DFT results

Cu3NiRu in I4mm, (110) surface plane, 5.3 Å film | DFT-PBEsol | work function: 4.92 eV
AsCd2P3Sn2 in C2 | PET-OMat-S (machine-learned potential) | bulk modulus: 52 GPa
Si2GeO6 in C222 | DFT-PBE (remark: doubtful: the cell and its end members may not have kept one structure) | energy of mixing from SiO2 and GeO2 in the P6222 structure: 4.027 meV/atom
BiLi2Mg in P4/mmm, In-on-Bi substitution (InBi), 1 in 8 | DFT-r2SCAN (remark: doubtful) | substitution energy: 1.02 eV
AlInGa2O6 in R3 | PBEsol+D3(BJ) (remark: doubtful: it includes the strain energy of another functional's geometry) | formation energy: -2.17 eV per atom
O4TiZr in Pmc21, neutral interstitial Ti (Ti_i), 24-atom cell, from the pure elements | MACE-MPA-0 (machine-learned potential) (remark: doubtful) | formation energy: 0.34 eV
PbSe2Ta in P-6m2, (11-20) surface plane, 5.1 Å film | r²SCAN+rVV10 | theoretical band gap: 0.00 eV [measured: bulk PbSe2Ta (P-6m2): band gap = 0 eV (a metal, no gap)]
tetragonal scheelite BiO4V, (001) surface plane, 11.6 Å film | DFT-PBE | electron affinity: 4.84 eV
Ge3N8Si2Sn in Pm, neutral N vacancy defect (VN) (site 5 of 8), 28-atom cell | DFT (LDA) | mean outward shift of the defect site's first shell of neighbours: -0.001 Å | largest shift of a host atom: 0.069 Å
bcc Fe in Im-3m, (111) surface plane, 6.4 Å film | RPBE | theoretical band gap: 0.00 eV [measured: bulk Fe (Im-3m): band gap = 0 eV (a metal, no gap)]
β-AlB4Lu | SevenNet-l3i5 (machine-learned potential) | formation energy: -0.51 eV per atom
GaNbO4 in I-4m2 | DFT-r2SCAN | volume: 12.1 Å³ per atom [measured: GaNbO4 (C2): volume = 12.59 Å³/atom (diffraction)]
AlGa2InSb4 in P-42m | DFT-PBEsol | bulk modulus: 49 GPa
BiSb, (11-20) film, about 9 Å thick | DFT-PBEsol | electron affinity: 4.08 eV
3C-GaP, (110) surface plane, 3.9 Å film | HSE06@PBE | theoretical band gap: 2.62 eV [measured: bulk GaP (cubic, F-43m): band gap = 2.26 eV (300 K)]
NbSi3C4 in P3m1 | DFT-PBE (remark: doubtful: the average over energy may be far from the value at the Fermi level itself, and can even change the other way) | density of states within about 0.4 eV of the Fermi level: 0.255 states/eV per atom
NbS2Se2W in P-6m2, Ta-on-Nb substitution (TaNb), 1 in 4 | PET-OMat-S (machine-learned potential) (remark: doubtful: it includes the strain energy of another functional's geometry) | substitution energy: 0.05 eV
Al2Cu2Ni3Rh in Fmm2 | DFT-r2SCAN (remark: doubtful: it includes the strain energy of another functional's geometry) | formation energy: -0.26 eV per atom
Ba3Sr in Fm-3m, neutral Ba vacancy (next to 8 Ba), 32-atom cell | DFT-PBE | density of states within about 0.4 eV of the Fermi level: 1.112 states/eV per atom
alpha-Zr in P63/mmc, (11-20) surface, 9.6 Å film | r²SCAN+rVV10 | theoretical band gap: 0.00 eV [measured: bulk Zr (P63/mmc): band gap = 0 eV (a metal, no gap)]
CoFe2Ni in Cm, (010) surface plane, 5.0 Å film | DFT-PBE | net magnetic moment: 2.00 μB per atom
Bi3Mg2O12Sb in Cmm2 | DFT-PBEsol | theoretical band gap: 0.00 eV
thenardite (Na2SO4) in Fddd, F substituting for O, 1 in 16 | r²SCAN+rVV10 (remark: doubtful: it includes the strain energy of another functional's geometry) | substitution energy: 1.02 eV
C2SiSn in P3m1, Bi-on-Sn substitution (BiSn) (site 3 of 3), 16.7% Bi | DFT-r2SCAN | net spin moment of the cell: 1 μB | largest spin moment on one atom: 0.410 μB